Calculated properties

DFT-r2SCAN gives MnPdAuZn (space group I-4m2) a cell volume per atom of 15 Å3/atom.

DFT-r2SCAN predicts that Nb₂MnFe₃ (space group R3̄m) has a cell volume per atom of 14 Å3/atom.

DFT-r2SCAN gives Sr₂AuF₆ (space group Cmce) a cell volume per atom of 16 Å3/atom.

r²SCAN+rVV10 predicts that C₄H₁₀ClF₂N (space group P2₁/c) has a cell volume per atom of 9 Å3/atom. In the lab, it shows a volume of 9.31 Å³/atom (293 K, diffraction).